Ti<sub>5</sub>In<sub>4</sub>Ga (#123), (110) surface, film 4.1 angstroms in thickness by DFT-HSE06 => density of states within about 0.2 eV of the Fermi level 1.089 states/eV per atom
CoNi<sub>2</sub>Ga<sub>3</sub> (#123) by DFT-r2SCAN => density of states within about 0.2 eV of the Fermi level 0.475 states/eV per atom
ZrGa<sub>2</sub>Al<sub>3</sub> (#15), (001) surface, film 11.7 angstroms in thickness by DFT-HSE06 => density of states within about 0.2 eV of the Fermi level 0.266 states/eV per atom
ZrPtIn (#216), (110) surface, film 6.7 angstroms in thickness by DFT-PBEsol => density of states within about 0.2 eV of the Fermi level 1.287 states/eV per atom
La<sub>2</sub>CuZnSi<sub>2</sub> (#187), (11-20) surface, film 6.2 angstroms in thickness by DFT-HSE06 => density of states within about 0.2 eV of the Fermi level 0.458 states/eV per atom
Fe<sub>4</sub>IrAl<sub>5</sub> (#123), (110) surface, film 6.1 angstroms in thickness by HISS => density of states within about 0.2 eV of the Fermi level 0.237 states/eV per atom, spin polarisation near the Fermi level 12.05 %, largest spin moment on one atom 2.800 μB
YGe (#62), (100) surface, film 3.9 angstroms in thickness by DFT (LDA) => density of states within about 0.2 eV of the Fermi level 1.131 states/eV per atom
Ca<sub>3</sub>Ga<sub>4</sub>Al<sub>2</sub> (#12) by DFT-r2SCAN => density of states within about 0.2 eV of the Fermi level 0.342 states/eV per atom
Pd4CuIn (C2/m), (010) surface, 7.6 Å film by DFT-r2SCAN (remark: doubtful) => density of states within about 0.2 eV of the Fermi level 0.533 states/eV per atom
ZrAuIn, (10-10) film, around 12 Å in thickness, indices relative to the ordered structure's axes, outermost Au exchanged for Ag by DFT-r2SCAN => density of states within about 0.2 eV of the Fermi level 0.740 states/eV per atom
Y<sub>4</sub>Ag<sub>2</sub>InGa (#166) by DFT-PBEsol => density of states within about 0.2 eV of the Fermi level 0.874 states/eV per atom, shear modulus (Hill average) 30.18 GPa, Young's modulus (Hill average) 79.54 GPa, elastic constant C11 115.7 GPa, elastic constant C12 57.67 GPa, elastic constant C13 44.74 GPa
ScRhAs (#62), (001) surface, film 7.5 angstroms in thickness by SG4 => density of states within about 0.2 eV of the Fermi level 0.722 states/eV per atom
TiVC<sub>2</sub> (#194) by DFT-r2SCAN => density of states within about 0.2 eV of the Fermi level 0.647 states/eV per atom
HT-TiPtGe, (001) surface, film 15.0 angstroms in thickness by DFT-r2SCAN => density of states within about 0.2 eV of the Fermi level 0.480 states/eV per atom
MgZrZn<sub>2</sub>, (110) film, thickness ≈ 12 Å, Ag substituted for the outermost Mg by DFT (LDA) => density of states within about 0.2 eV of the Fermi level 0.581 states/eV per atom
NbSn<sub>2</sub> (#140), (101) surface, film 4.3 angstroms in thickness by optPBE-vdW => density of states within about 0.2 eV of the Fermi level 0.735 states/eV per atom
PdAu<sub>3</sub> (#194) by r2SCAN+SOC => density of states within about 0.2 eV of the Fermi level 0.312 states/eV per atom
CoGa<sub>2</sub> (#63), (001) surface, film 22.4 angstroms in thickness by r2SCAN+rVV10 => density of states within about 0.2 eV of the Fermi level 0.422 states/eV per atom
Pd<sub>2</sub>AuSn<sub>4</sub> (#12), (110) surface, film 7.5 angstroms in thickness by SG4 (remark: doubtful) => density of states within about 0.2 eV of the Fermi level 0.504 states/eV per atom
Sm2Mo2C3 (C2/m) by DFT-PBEsol => density of states within about 0.2 eV of the Fermi level 2.818 states/eV per atom, spin polarisation near the Fermi level 84.04 %, largest spin moment on one atom 5.311 μB
V<sub>2</sub>O<sub>3</sub> (#12) by DFT-r2SCAN => density of states within about 0.2 eV of the Fermi level 0.577 states/eV per atom
IrRh<sub>4</sub> (#166), (10-11) surface, film 4.6 angstroms in thickness by DFT-HSE06 => density of states within about 0.2 eV of the Fermi level 1.138 states/eV per atom
Ca<sub>2</sub>Pd<sub>6</sub>Sn (#164), (0001) surface, film 6.0 angstroms in thickness by DFT-HSE06 => density of states within about 0.2 eV of the Fermi level 0.208 states/eV per atom
V3GaC (Cmcm) by DFT-PBEsol => density of states within about 0.2 eV of the Fermi level 0.609 states/eV per atom, shear modulus (Hill average) 96.35 GPa, Young's modulus (Hill average) 248.6 GPa, Poisson's ratio (Hill average) 0.290, longitudinal speed of sound in a polycrystal 7.026 km/s, transverse speed of sound in a polycrystal 3.821 km/s
Mn2Au3Al (P4mm), (110) surface, 4.8 Å film by DFT-PBEsol (remark: doubtful) => density of states within about 0.2 eV of the Fermi level 0.461 states/eV per atom, spin polarisation near the Fermi level -19.37 %
cubic CrN by DFT (LDA) (remark: not the ground state) => density of states within about 0.2 eV of the Fermi level 1.052 states/eV per atom, mean Fermi velocity 2.814 10⁵ m/s, spin polarisation near the Fermi level 36.27 %, largest spin moment on one atom 1.454 μB, magnetocrystalline anisotropy (positive for an easy axis) 0.000 meV/atom, magnetocrystalline anisotropy per volume (positive for an easy axis) 0.000 MJ/m³; vs experiment: ordered moment = 2.4 μB (for Cr, in the orthorhombic phase below the Néel point, by neutron diffraction)
Au<sub>6</sub>GeBi<sub>2</sub> (#164), (0001) surface, film 12.3 angstroms in thickness by DFT-r2SCAN (remark: doubtful) => density of states within about 0.2 eV of the Fermi level 0.316 states/eV per atom
CeTiGe (I4/mmm), (001) surface, 7.9 Å film by DFT-PBEsol => density of states within about 0.2 eV of the Fermi level 3.547 states/eV per atom, spin polarisation near the Fermi level 50.04 %, largest spin moment on one atom 0.700 μB
MnNiSe<sub>3</sub> (#148) by rMS-RPBEl => density of states within about 0.2 eV of the Fermi level 0.569 states/eV per atom, spin polarisation near the Fermi level -1.98 %, largest spin moment on one atom 2.981 μB
Ta<sub>3</sub>Ni<sub>4</sub> (#139), (100) surface, film 7.8 angstroms in thickness by r2SCAN+rVV10 => density of states within about 0.2 eV of the Fermi level 0.854 states/eV per atom
HfIrGe (#62), (100) surface, film 9.7 angstroms in thickness by DFT-PBEsol => density of states within about 0.2 eV of the Fermi level 0.488 states/eV per atom
Pd<sub>5</sub>Zn<sub>6</sub> (#12), (110) surface, film 10.5 angstroms in thickness by DFT-HSE06 => density of states within about 0.2 eV of the Fermi level 0.261 states/eV per atom